How well do first-principles methods describe C5H8O4 (C2/c)?

Volume: expt.: 8.69 Å³/atom (130 K, diffraction) | calculated: r2SCAN+rVV10 8.05 Å³/atom